Calculated properties

crystal; symmetry; case; method; remark; result; measured
InGaO3; R-3; +1% biaxial strain in the (0001) plane, other dimensions held; r²SCAN; -; "average distance from each atom to its closest neighbor 2.003 angstrom; shortest Ga–X distance (X in the first shell) 1.973 angstrom; longest Ga bond length in the first coordination shell 2.084 angstrom"; -
zinc-blende Si0.5Ge0.5; F-43m; -; GW (G₀W₀@PBEsol); -; calculated band gap Eg 1.0 eV; Si0.5Ge0.5 (alloy, amorphous): optical gap 1.45 eV (film, hydrogenated a-Si,Ge:H, about 50 at.% Ge, glow discharge, Tauc plot)
rock-salt PbSe; Fm-3m; -; PBEsol; -; calculated band gap Eg 0.3 eV; band gap 0.27 eV (cubic, 300 K)
SnGe4SiN8; Pm; -1.6% uniaxial strain along [100]; HSE06@PBE; -; calculated band gap Eg 3.3 eV; -
Sc3GaC; Pm-3m; -; PET-MAD-S 1.6 (machine-learned potential); -; softest optical mode frequency at q = 0 (negative if unstable) 135.1 1/cm; -
PtAu; R-3m; -; EAM (force field); -; average volume per atom 17 Å^3/atom; -
CaCl2-type CaBr2; Pnnm; +1% uniaxial deformation along [010], cell otherwise fixed; PBEsol; -; static dielectric constant κ 8; -
L12 PtAu3; -; -; rev-vdW-DF2; -; average Fermi velocity 6.339 10⁵ m/s; -
SbTaH8; Pmmm; -; r²SCAN; -; DOS within ~0.2 eV of EF 0.228 states/eV per atom; -
HfNi2Si2; I4/mmm; +2% biaxial strain in (001), no Poisson relaxation; r²SCAN; -; "DOS within ~0.2 eV of EF 0.480 states/eV per atom; E_strain 12.36 meV/atom; mean in-plane normal stress in the tension-positive convention 7.158 GPa"; -
RbCuO; I4/mmm; relaxed from I4/mmm; r²SCAN; -; formation enthalpy -1.1 eV atom⁻¹; -
K3ScCl6; Fm-3m; -; PBEsol; -; average volume per atom 31 Å^3/atom; -
Sn4SSeTe6; Pm; -; WC; -; calculated band gap Eg 0.0 eV; -
6H-SiC; P63mc; relaxed from P63mc; PBE; -; "ρ 3.172 g/cm³; average distance from each atom to its closest neighbor 1.895 angstrom; length of lattice vector a 3.095 angstrom; unit-cell parameter c 15.19 angstrom; shortest interatomic distance involving Si 1.894 angstrom"; density 3.2 g/cm³ (α (6H)), a = 3.081, c = 15.117 Å (hexagonal, 300 K)
Ti2MoCN2; P-3m1; -; MACE-MPA-0 (machine-learned potential); without LO-TO splitting; maximum zone-center phonon frequency (no LO-TO splitting) 644 1/cm; -
Sc2GaAlO6; P-6m2; -; SevenNet-0 (machine-learned potential); -; softest optical mode frequency at q = 0 (negative if unstable) 120.8 1/cm; -
ordered Ga1.5Al0.5O3; Cm; at a pressure of 8 GPa; PBE+D3; -; calculated lowest direct bandgap 2.983 eV; Ga1.5Al0.5O3 (alloy, monoclinic beta, C2/m): band gap 5.15 eV (film, XPS energy loss onset)
RbTlBi2O4; C2; -1% strain applied along the [100] axis; PBE; doubtful; orientationally averaged effective hole mass (harmonic average) 2.050 m_e; -
LiH2N; P42/ncm; -; HSE06@PBE; -; calculated band gap Eg 4.9 eV; -
KLiNb2O6; R32; -; PBE; doubtful: it includes the strain energy of another functional's geometry; formation enthalpy -2.4 eV atom⁻¹; -
GeSi2; Cm; +1.6% uniaxial strain along [010]; PBE; -; "longest Ge bond length in the first coordination shell 2.487 angstrom; ⟨ε⊥⟩ -0.278 %"; -
4H-Ag; P63/mmc; -; LDA; -; DOS within ~0.2 eV of EF 0.274 states/eV per atom; -
CoHg5O6; P3m1; -; LAK; -; net magnetization 0.3 μB/atom; -
MgSnO2; P4mm; in the unit cell of CdSnO2; r²SCAN+D3(BJ); -; calculated band gap Eg 1.7 eV; -